Calculated properties

r2SCAN run on C1 Nb2 (P-3m1, No. 164), Al interstitial finished: binding energy for single-Al insertion = -3.54 eV, voltage for inserting one aluminum atom = -1.18 V, change in cell volume induced by one extra aluminum atom = 18.1 Å^3, change in total cell magnetisation on addition of one aluminum atom = 0.00 μ_B
r2SCAN run on As1 S2 Sc4 (Pnma, No. 62) finished: formation energy = -1.67 eV atom⁻¹
r²SCAN+rVV10 run on Sn1 Te2 Tl1 (P-3m1, No. 164), (10-10)-oriented surface finished: surface energy = 0.38 J m-2
r2SCAN run on RhAsSe (P213), (111) surface (remark: may be polar) finished: surface energy = 1.42 J m-2
r2SCAN run on Ru1 Sc1 Zn2 (Fm-3m, No. 225) finished: ρ = 7.61 g/cm³, energy above the convex hull of competing phases = 165 meV atom⁻¹, atomization energy per atom = 3.59 eV atom⁻¹, total density of states (TDOS) at E_F = 1.04 per eV per atom
r2SCAN run on Co2 Ge1 V1 (Fm-3m, No. 225) finished: magnetization M = 0.75 μB/atom
r2SCAN run on Ga3 Ge1 (Fm-3m, No. 225) finished: V/N = 18.4 Å³ per atom
r2SCAN run on Ga2 Mn1 S4 (I-4, No. 82) finished: computed E_gap = 2.54 eV; vs experiment: band gap = 3.75 eV (single crystal, along c, spectroscopic ellipsometry)
r2SCAN run on wurtz-stannite Cu2CdSiS4, (110)-oriented surface (remark: on (110), next to Cd and S) finished: DFT-r2SCAN reaction barrier for H2 dissociation starting from the free molecule and clean surface = 1.108 eV, H2 dissociation barrier relative to the adsorbed molecule at the r2SCAN level = 1.17 eV, energy of the H2 dissociation transition state with the r2SCAN functional = 1.11 eV, r2SCAN energy of H2 fragments coadsorbed on neighboring sites = 0.91 eV
r2SCAN run on MgNi6Si4 (P-6m2), (30-31) surface, no spin finished: surface energy = 1.61 J m-2
r2SCAN run on ordered HgSe0.25S0.75 (Pmn21, No. 31), (230)-oriented surface (remark: perhaps lowered by a distortion) finished: surface energy = 0.15 J m-2
r2SCAN run on Au3 Rb2 (Immm, No. 71) finished: computed E_gap = 0.00 eV